DFT results

Crystal	Space group	System	Method	Result	experiment
hexagonal K₃Bi	P6₃/mmc	-	optB86b-vdW	computed minimum direct band gap 0.12 eV	-
β-Ca2SiO4	P21/c	-	HSE06 hybrid DFT	computed minimum direct band gap 6.64 eV	-
La₄Ti₃O₁₂	R3̄	-	HSEsol	computed minimum direct band gap 4.60 eV; bandgap calculated with spin–orbit coupling (SOC) 4.57 eV; density 6.54 g cm⁻³; energy relative to the most stable decomposition products 8 meV/atom	band gap 3.95 eV (powder, diffuse reflectance onset), optical gap 3.9 eV (at an unstated temperature, from a diffuse-reflectance Tauc plot, on a powder)
CuBe₂GaTe₄	I4̄2m	-	HSE06 hybrid DFT	computed minimum direct band gap 2.31 eV; bandgap calculated with spin–orbit coupling (SOC) 1.37 eV	-
MgIn₂GeN₄	I4̄2m	-	HSE06 hybrid DFT	computed minimum direct band gap 1.94 eV; bandgap calculated with spin–orbit coupling (SOC) 1.93 eV	-
MgSiO3	Pbcn	-	HSE06 hybrid DFT	computed minimum direct band gap 6.63 eV	MgSiO3 (enstatite, Pbca): band gap 8.8 eV (300 K, normal-incidence specular reflectance)
Zn3TeSe2	Cc	-	HSE06 hybrid DFT	computed minimum direct band gap 2.27 eV	-
Rb₂Sr(SeO₃)₂	R3̄m	-	HSE06 hybrid DFT	computed minimum direct band gap 5.77 eV; bandgap calculated with spin–orbit coupling (SOC) 5.70 eV	-
CaCu₂SiSe₂S₂	C2	-	HSE06 hybrid DFT	computed minimum direct band gap 2.92 eV; bandgap calculated with spin–orbit coupling (SOC) 2.72 eV	-
BaLaAuS₃	Cmcm	-	HSE06 hybrid DFT	computed minimum direct band gap 2.71 eV; bandgap calculated with spin–orbit coupling (SOC) 2.53 eV	-
Rb₂CeF₆	Cmcm	treated as non-magnetic	r2SCAN meta-GGA	computed minimum direct band gap 2.94 eV	-
AuSO4	Pbca	-	HSE06 hybrid DFT	computed minimum direct band gap 3.12 eV; bandgap calculated with spin–orbit coupling (SOC) 3.14 eV	-
RbLiZn₂O₃	P4₂/mnm	-	HSE06 hybrid DFT	computed minimum direct band gap 3.71 eV; bandgap calculated with spin–orbit coupling (SOC) 3.70 eV	-
2H-AgInO₂	P6₃/mmc	-	HSE06 hybrid DFT	computed minimum direct band gap 2.52 eV	AgInO2 (3-layer polytype, R-3m): smallest direct gap 3.0 eV (powder, diffuse reflectance)
stannite-type CuZn₂InSe₄	-	-	HSE06 hybrid DFT	computed minimum direct band gap 1.44 eV; bandgap calculated with spin–orbit coupling (SOC) 1.34 eV; density 5.40 g cm⁻³; energy relative to the most stable decomposition products 4 meV/atom	-
CuInTeS	Cc	-	HSE06 hybrid DFT	computed minimum direct band gap 1.05 eV	-
NiCr₂O₄	I4₁md	-	HSE06 hybrid DFT	computed minimum direct band gap 3.76 eV	NiCr2O4 (spinel, Fd-3m): optical gap 1.8 eV (ceramic, 298 K, UV-Vis absorption)
CsAs2Te4	P1	-	HSE06 hybrid DFT	computed minimum direct band gap 1.43 eV; bandgap calculated with spin–orbit coupling (SOC) 1.10 eV	-
Ca₃AsN	Pnma	-	HSE06 hybrid DFT	computed minimum direct band gap 1.71 eV; bandgap calculated with spin–orbit coupling (SOC) 1.67 eV	-
NaLuO₂	R3̄m	-	HSE06 hybrid DFT	computed minimum direct band gap 5.69 eV	-
La₂FeGaO₆	P2₁/c	-	r²SCAN+U	computed minimum direct band gap 2.41 eV; bandgap calculated with spin–orbit coupling (SOC) 2.41 eV	-
Cs₂AgBiF₆	Fm3̄m	-	HSE06 hybrid DFT	computed minimum direct band gap 5.14 eV	-
InAl₂N₃	Cmc2₁	-	HSE06 hybrid DFT	computed minimum direct band gap 3.54 eV	-
ordered GeSe₀.₅S₀.₅	Pmc2₁	-	HSE06 hybrid DFT	computed minimum direct band gap 1.60 eV; bandgap calculated with spin–orbit coupling (SOC) 1.53 eV	GeSe0.5S0.5 (alloy, Pnma): smallest direct gap 1.38 eV (polarised absorption and photoreflectance), band gap 1.28 eV (optical absorption)
NaLi₂AsO₄	Pmn2₁	-	HSE06 hybrid DFT	computed minimum direct band gap 6.30 eV; bandgap calculated with spin–orbit coupling (SOC) 6.15 eV	-
ZrMo2O8	C2/m	-	HSE06 hybrid DFT	computed minimum direct band gap 4.43 eV; bandgap calculated with spin–orbit coupling (SOC) 4.28 eV	-
ordered Mg₀.₂₅Zn₀.₇₅Se	P4̄3m	-	HSE06 hybrid DFT	computed minimum direct band gap 2.69 eV; bandgap calculated with spin–orbit coupling (SOC) 2.55 eV	-
Ca3Al2Si3O12	Ia-3d	-	HSE06 hybrid DFT	computed minimum direct band gap 7.06 eV; density 3.60 g cm⁻³; energy relative to the most stable decomposition products -7 meV/atom	density 3.594 g/cm³ (grossularite, printed as specific gravity)
Sb16Se21S3	P-1	-	HSE06 hybrid DFT	computed minimum direct band gap 1.53 eV; bandgap calculated with spin–orbit coupling (SOC) 1.38 eV	-
kesterite Cu₂BeSnS₄	-	-	r2SCAN meta-GGA	computed minimum direct band gap 0.88 eV	-
NbMoSe₄	Pmmn	-	r²SCAN+rVV10	computed minimum direct band gap 0.22 eV	-
orthorhombic CaZrO₃	-	-	HSE06 hybrid DFT	computed minimum direct band gap 5.68 eV; bandgap calculated with spin–orbit coupling (SOC) 5.66 eV; density 4.64 g cm⁻³; energy relative to the most stable decomposition products -20 meV/atom	density 4.621 g/cm³ (perovskite type, X-ray cell volume)